Formula  Symmetry  System  Method  Remark  Result  lab value
hexagonal InS  P6₃/mmc, No. 194  two-dimensional (2D) nanosheet, 3-layer stack  rev-vdW-DF2  -  ionization potential 6.17 eV  -
Bi2OS2  P4/nmm  sheet, 2 layers  DFT-LDA  -  cleavage energy Ecl 0.62 J/m2  -
HfRuTiN3  Imm2  (010) surface, 4.1 Å film  GGA-PBEsol  -  work function Φ 3.74 eV  -
2H-AuAlO₂ (10-10)  -  t_film = 7.6 Å  HSE06@PBE  -  conduction band minimum below the vacuum level 4.16 eV  -
trigonal WMoSe₃Te  P3m1, No. 156  neutral W vacancy defect (Vac_W), simulation box of 24 atoms  HSE  doubtful: the moment doesn't fit the electron count, so bands are partly filled on this k-mesh  total spin magnetic moment of the cell 1.5 Bohr magnetons; maximum local spin moment 0.138 Bohr magnetons  -
rhombohedral CuZnSe₂  R3m, No. 160  -  MACE-MPA-0 (machine-learned potential)  -  Hill shear modulus 17.73 GPa; isotropic Young's modulus in the Voigt–Reuss–Hill (VRH) scheme 48.04 GPa; C11 89.33 GPa; C12 42.46 GPa; C13 36.22 GPa; C33 88.84 GPa  -
hexagonal WVS₄  P-6m2, No. 187  -  GGA-PBE  -  average DOS within approximately ±0.4 eV of the Fermi level 0.261 states/eV per atom; spin polarisation of the electronic states near the Fermi level -24.32 %; maximum local spin moment 0.962 Bohr magnetons  -
orthorhombic Sr₃P₄  Fdd2, No. 43  -  rSCAN  doubtful: it includes the strain energy of another functional's geometry  ΔEf -1.13 eV atom⁻¹  -
orthorhombic Sb₂Se₃  Pnma, No. 62  two-dimensional (2D) nanosheet, 2-layer stack  PBE+D3(BJ)  -  ionization potential 4.96 eV  Sb2Se3 (orthorhombic, Pbnm setting, Pnma): ionisation energy = 5.13 eV ((100) face, XPS valence band edge and secondary electron cut-off)
tetragonal Zr₃CN₂ (001)  I4/mmm, No. 139  t_film = 20.8 Å  r²SCAN  doubtful: it includes the strain energy of another functional's geometry  γ_surf 1.29 J/m2  -
cubic MgO  Fm-3m, No. 225  -  GGA-PBE  -  Hill shear modulus 120.0 GPa; isotropic Young's modulus in the Voigt–Reuss–Hill (VRH) scheme 285.2 GPa; C11 275.3 GPa; C12 91.17 GPa; C44 143.3 GPa; Poisson's ratio from the Hill-averaged bulk and shear moduli 0.188  shear modulus = 129 GPa (isotropic-solid value), Young's modulus = 310 GPa (ceramic, typical value), C11 = 294 GPa (periclase, single crystal, 298 K, adiabatic), C12 = 95.3 GPa (periclase, single crystal, 298 K), C44 = 155.8 GPa (293 K), Poisson's ratio = 0.185 (isotropic average of measured elastic constants)
rhombohedral InAl₃O₆  R3, No. 146  Pb on the In site (Pb_In), 1/4 substitution  SevenNet-0 (machine-learned potential)  -  substitutional energy 2.51 eV  -
orthorhombic NiGe (100)  -  t_film = 10.8 Å  GGA-PBE  -  mean NN distance 2.374 angstrom; separation of the film's two opposite outermost atomic planes 10.06 angstrom; minimum nearest-neighbour distance 2.337 angstrom  -
HfNiSi  F-43m  -  RPBE  doubtful: it includes the strain energy of another functional's geometry  ΔEf -0.75 eV atom⁻¹  -
monoclinic Ti₄CoIrNi₂Si₄  Pm, No. 6  -  r²SCAN  -  cell volume per atom 13.3 Å³/atom  -
MgCuZn2O4  Pm  -  SevenNet-0 (machine-learned potential)  -  compression modulus 124 GPa  -